In$_{2}$AsSb in Pmn2$_{1}$ by PBE → a-axis lattice constant 4.534 Å, b-axis lattice constant 9.081 Å, unit-cell edge length c 6.395 Å, theoretical density 5.378 g/cm3, average nearest-neighbor distance 2.724 Å
PtNi$_{5}$Al$_{2}$ in R-3m, pressurized to 6 GPa by MACE-MPA-0 (machine-learned potential) → volume per atom 11.7 Å³/atom
WVO$_{4}$ in Pnc2 by RPBE (remark: doubtful) → E$_{form}$ -2.03 eV/atom
Ru3IrO8 in Cmmm by GFN1-xTB (tight binding) → modulus of rigidity (Hill average) 67.85 GPa, Young's modulus (Voigt–Reuss–Hill average) 179.9 GPa, Hill-averaged Poisson ratio 0.326, speed of sound (longitudinal, polycrystalline) 5.730 km/s, aggregate shear-wave velocity V$_{S}$ 2.913 km/s, elastic Debye temperature θ$_{D}$ 439.8 K
ScInAl$_{2}$N$_{4}$ in P2/m, +3.6% [001]/[010] shear strain by LDA → computed energy gap 1.72 eV
Ba$_{3}$BPO$_{7}$ in P6$_{3}$mc, -0.75% [0001] uniaxial strain by r2SCAN → a-axis lattice constant 5.530 Å, unit-cell edge length c 14.59 Å, theoretical density 4.863 g/cm3, average nearest-neighbor distance 1.772 Å, shortest O–X distance (X in the first shell) 1.392 Å, distance from O to its farthest first-shell neighbor 1.540 Å [measured: unstrained Ba3BPO7 (hexagonal, P63mc): density 4.883 g/cm³ (calculated from X-ray cell); unstrained Ba3BPO7 (P63mc): a = 5.49, c = 14.755 Å]
Pb$_{2}$SiGe$_{3}$ in P3m1 by PET-OMat-S (machine-learned potential) → incompressibility 44 GPa
GaN, two-dimensional crystal by PBE0@PBE → E$_{vac}$ − E$_{VBM}$ 6.59 eV